First-principles data

monoclinic Al2Se3S2 (Cm), +2% uniaxial strain along [010], other dimensions held by PET-OMAD-S+D3(BJ) (machine-learned potential) -> total energy per atom referenced to zero strain 3.090 meV/atom, uniaxial stress (tension positive) 2.308 GPa
orthorhombic InB3N4 (Amm2) by PBEsol (remark: doubtful) -> CBM effective mass 0.40 m0
monoclinic Sn2SeTe (Cm), +0.5% uniaxial strain along [100] by LDA -> computed E_gap 0.31 eV
Zr5Tl (Amm2) by PBEsol -> N(E) within ~0.2 eV of EF 1.154 states/eV per atom, relative total energy (Cmmm phase taken as zero) 65.34 meV/atom
triclinic As2S7 (P-1) by PET-OMAD-S+D3(BJ) (machine-learned potential) -> VRH shear modulus G 14.49 GPa, isotropic Young's modulus in the Voigt–Reuss–Hill (VRH) scheme 36.48 GPa, νH 0.259
orthorhombic W3Ti2O12 (Pbcn) by r2SCAN+D3(BJ)-ATM -> N(E) within ~0.4 eV of EF 0.284 states/eV per atom, spin polarisation near the Fermi level 85.28 %, largest on-site spin moment 0.590 Bohr magnetons
orthorhombic HgCuAgGeTe4 (Ama2) by LDA -> N(E) within ~0.4 eV of EF 0.420 states/eV per atom
Nb4Al2CN (P-31m) by r²SCAN -> computed E_gap 0.00 eV
rhombohedral InPS2 (R-3m) by r2SCAN+D3(BJ) (remark: doubtful: it includes the strain energy of another functional's geometry) -> formation energy -0.08 eV atom⁻¹
orthorhombic ReRb3O4 (Imm2), -1.2% uniaxial strain along [001] by PBEsol -> distance from rhenium to the furthest atom in its first coordination sphere 1.821 angstrom, ⟨ε⊥⟩ 0.211 %
Mg2Pb3S3Se2 (Imm2), at 4 GPa by HSE06 -> computed Eg^dir 1.083 eV
orthorhombic Zn5Ag (Cmmm) by PET-OMAD-S (machine-learned potential) -> mean atomic volume 14.4 Å^3/atom
monoclinic Sr4GeSeBr2 (P2/m) by TASK -> median photon energy hν for optical transitions 5.459 eV
tetragonal Au2CoMgB (P4/mmm) by r²SCAN -> mean atomic volume 14.8 Å^3/atom
trigonal ScYCs2Se4 (P-3m1) by HSE06 -> elastic tensor component C33 78.85 GPa, elastic tensor component C44 22.34 GPa, νH 0.250, isotropic aggregate VP 3.808 km s⁻¹, polycrystalline shear wave velocity 2.200 km s⁻¹, Debye temperature (elastic) 231.9 K
BaMgAg2P2O8 (P-3) by PBEsol -> min. optical phonon freq. at Γ (imag. as negative) 54.63 cm⁻¹, mean electronic dielectric constant ε∞ 3.575, long-wavelength index of refraction (isotropic average) 1.891, optical anisotropy Δn (ne − no) -0.018
hexagonal Fe3As (P6_3/mmc) by LDA -> net spin moment 1.74 μB/atom
orthorhombic GaPtLaSi (Cmcm) by HSE06 -> formation energy -1.12 eV atom⁻¹
tetragonal PtFe5Mn2 (P4mm) by r²SCAN (remark: doubtful: the cell isn't fully relaxed) -> N(E) within ~0.2 eV of EF 0.840 states/eV per atom, spin polarisation near the Fermi level -40.20 %, largest on-site spin moment 3.680 Bohr magnetons
monoclinic BiSnAg2In (C2/m) by MACE-MPA-0 (machine-learned potential) (remark: without LO-TO splitting) -> ω_max(Γ) 135 cm⁻¹
monoclinic Ga3In5Te8 (Pm) by PBEsol -> mean Te-site bond distance (CN = 3) 2.923 angstrom
orthorhombic C7H9N (Fdd2), at 0.5 GPa by vdW-DF3-opt2 -> computed E_gap 3.71 eV
tetragonal ZnNi8 (I4/mmm), -1% uniaxial strain along [110] by SOGGA -> N(E) within ~0.2 eV of EF 1.567 states/eV per atom, spin polarisation near the Fermi level -69.46 %, largest on-site spin moment 0.493 Bohr magnetons
rhombohedral Mn2Ag2MgO6 (R-3) by MVS -> largest on-site spin moment 3.126 Bohr magnetons
cubic Zr3Si (Pm-3m) by mBEEF -> N(E) within ~0.4 eV of EF 1.004 states/eV per atom
rhombohedral TaBiBa2O6 (R-3), at 4 GPa by HSE06 -> computed Eg^dir 3.547 eV, median photon energy hν for optical transitions 8.800 eV [experiment: TaBiBa2O6 (R-3): band gap 3.2 eV (film, 40 nm, optical absorption)]
InB2P3 (P63/m) by PET-OMAD-S (machine-learned potential) (remark: doubtful: it includes the strain energy of another functional's geometry) -> formation energy 0.23 eV atom⁻¹
tetragonal RhFeTi4 (P4/mmm) by OFR2 -> reflectance R at λ = 589 nm 62.36 %, refractive index at 589 nm 3.881, optical extinction coefficient at a wavelength of 589 nm 4.174, refractive index at 193 nm 0.819, optical extinction coefficient at a wavelength of 193 nm 2.386
tetragonal TaW4Nb5 (P4/mmm) by PBEsol -> min. optical phonon freq. at Γ (imag. as negative) 41.75 cm⁻¹
rhombohedral In3Cs3P2 (R-3m) by LDA (remark: doubtful: it includes the strain energy of another functional's geometry) -> formation energy -0.18 eV atom⁻¹
rhombohedral Pt3Mo (R-3m) by r²SCAN -> formation energy -0.18 eV atom⁻¹
Al4P2AsSb (P3m1) by r²SCAN -> mean atomic volume 23.2 Å^3/atom